{"compound": "ordered Sr₀.₈Ba₀.₂S", "space_group": "I4/mmm", "method": "HSE06", "calculated Eg (direct) [eV]": 3.352}
{"compound": "dimagnesium silicate (Mg₂SiO₄)", "space_group": "Cmc2₁", "system": "-1.2% biaxial strain in the (001) plane", "method": "LDA", "calculated Eg (direct) [eV]": 4.963, "measured": "unstrained Mg2SiO4 (forsterite, Pnma): band gap = 8.7 eV (300 K, normal-incidence specular reflectance)"}
{"compound": "In₂AlN₃", "space_group": "P3m1", "system": "-1% uniaxial strain along [0001]", "method": "HSE06", "calculated Eg (direct) [eV]": 1.426}
{"compound": "silver plumbite (Ag₂PbO₂)", "space_group": "C2/c", "system": "+2.4% biaxial strain in the (010) plane, other dimensions held", "method": "r2SCAN+rVV10", "calculated Eg (direct) [eV]": 1.881}
{"compound": "CaWO4", "space_group": "I41/a", "system": "at 3 GPa", "method": "HSE06", "calculated Eg (direct) [eV]": 5.806}
{"compound": "SrCaNBr", "space_group": "R3̄m", "method": "DD-r2SCANH", "calculated Eg (direct) [eV]": 4.021}
{"compound": "ordered Sn₀.₁₂₅Ge₀.₁₂₅Si₀.₇₅", "space_group": "Pm", "system": "+2.25% shear strain between [100] and [001]", "method": "HSE06", "calculated Eg (direct) [eV]": 0.663}
{"compound": "tetragonal GeS2", "space_group": "I-42d", "method": "r2SCAN+rVV10", "calculated Eg (direct) [eV]": 3.111}
{"compound": "SiO2", "space_group": "P21/c", "system": "+1.5% biaxial strain in the (100) plane", "method": "r2SCAN+D4", "calculated Eg (direct) [eV]": 6.264, "measured": "unstrained SiO2 (P42/mnm): optical gap = 8.75 eV (single crystal, 290 K, optical absorption threshold)"}
{"compound": "Cs₃RbN₆Br₂", "space_group": "P4", "system": "on the lattice of Cs3RbN6I2", "method": "LDA", "calculated Eg (direct) [eV]": 3.891}
{"compound": "orthorhombic bismuth metasilicate", "space_group": "Cmc2₁", "system": "-0.5% biaxial strain in the (100) plane", "method": "HSE06", "calculated Eg (direct) [eV]": 4.087}
{"compound": "BaAs", "space_group": "P6̄m2", "method": "LDA", "remark": "doubtful: the gap is so narrow that the bands may be crossed or inverted", "calculated Eg (direct) [eV]": 0.744}
{"compound": "Cd₄ZnSe₂Te₃", "space_group": "R3m", "system": "on the lattice of Hg4ZnSe2Te3", "method": "HSE06", "calculated Eg (direct) [eV]": 0.964}
{"compound": "rutile hafnium(IV) oxide", "space_group": "P4₂/mnm", "system": "-2% biaxial strain in the (001) plane", "method": "LDA", "calculated Eg (direct) [eV]": 3.986, "measured": "unstrained HfO2 (monoclinic, P21/c): smallest direct gap = 5.61 eV (powder, 300 K, diffuse reflectance)"}
{"compound": "BN", "space_group": "F-43m", "system": "+2.4% biaxial strain in the (110) plane, other dimensions held", "method": "DD-r2SCANH", "calculated Eg (direct) [eV]": 10.74, "measured": "BN (hexagonal (h-BN), P63/mmc): smallest direct gap = 6.4 eV (film, 300 K, photocurrent spectroscopy)"}
{"compound": "CdZn3Se4", "space_group": "Amm2", "method": "evGW@r2SCAN", "calculated Eg (direct) [eV]": 2.583, "measured": "CdZn3Se4 (alloy, F-43m): band gap = 2.46 eV (film, 15 K, photoluminescence)"}
{"compound": "Rb₂CsNbSe₄", "space_group": "I4̄2m", "method": "RS-DDH", "calculated Eg (direct) [eV]": 4.015}
{"compound": "SrCuSeF", "space_group": "P4/nmm", "system": "+1% uniaxial strain along [110]", "method": "HSE06", "calculated Eg (direct) [eV]": 2.402, "energy relative to the unstrained structure [meV/atom]": 0.357, "axial stress under uniaxial loading (tensile positive) [GPa]": 0.617, "measured": "SrCuSeF (P4/nmm): optical gap = 2.8 eV (at an unstated temperature, by optical transmission, on a film)"}
{"compound": "Sr2CaGaN3", "space_group": "P4/mmm", "method": "r2SCAN+D4", "remark": "doubtful: the gap is so narrow that the bands may be crossed or inverted", "calculated Eg (direct) [eV]": 0.026}
{"compound": "Ca₂CdIBr₅", "space_group": "Cm", "method": "r2SCANh+SOC", "calculated Eg (direct) [eV]": 3.839}
{"compound": "H₄NF-III", "system": "+3% shear strain between [110] and [001]", "method": "TPSS", "calculated Eg (direct) [eV]": 6.901}
{"compound": "Cu2HgGeS2Te2", "space_group": "C2", "system": "+1% biaxial strain in the (010) plane", "method": "LDA", "remark": "doubtful: the gap is so narrow that the bands may be crossed or inverted", "calculated Eg (direct) [eV]": 0.020}
{"compound": "tungstyl chloride (WO₂Cl₂)", "space_group": "Pmc2₁", "method": "LDA", "calculated Eg (direct) [eV]": 1.513, "measured": "WO2Cl2 (Cc): band gap = 2.8 eV (UV-vis diffuse reflectance)"}
{"compound": "distrontium titanate (Sr₂TiO₄)", "space_group": "Pbam", "system": "on the lattice of Sr2HfO4", "method": "r2SCAN0+SOC", "calculated Eg (direct) [eV]": 5.206}
{"compound": "ScAuTe₂", "space_group": "R3m", "method": "rMS-RPBEl", "remark": "doubtful: the gap is so narrow that the bands may be crossed or inverted", "calculated Eg (direct) [eV]": 0.823}
{"compound": "LiMg₂NTe", "space_group": "P4/mmm", "method": "HSE12", "calculated Eg (direct) [eV]": 2.260}
{"compound": "TiGeO₄", "space_group": "Cmmm", "system": "on the lattice of HfGeO4", "method": "mTASK", "calculated Eg (direct) [eV]": 2.110}
{"compound": "Ge5Si3", "space_group": "R3m", "method": "LDA", "calculated Eg (direct) [eV]": 0.642}
{"compound": "delafossite AgInO2", "space_group": "R-3m", "method": "r2SCANh", "calculated Eg (direct) [eV]": 2.388, "measured": "smallest direct gap = 3.0 eV (3-layer polytype, powder, diffuse reflectance)"}
{"compound": "Ga₄P₂AsSb", "space_group": "P3m1", "method": "M06-2X", "calculated Eg (direct) [eV]": 2.770}
{"compound": "α-NaFeO2-type SrHfN₂", "system": "+2% biaxial strain in the (0001) plane, other dimensions held", "method": "r2SCAN", "calculated Eg (direct) [eV]": 1.273}
{"compound": "zinc diphosphide (ZnP₂)", "space_group": "Pna2₁", "system": "on the lattice of HgP2", "method": "HSE06", "calculated Eg (direct) [eV]": 2.519, "measured": "unstrained ZnP2 (P41212): smallest direct gap = 2.46 eV (optical spectra)"}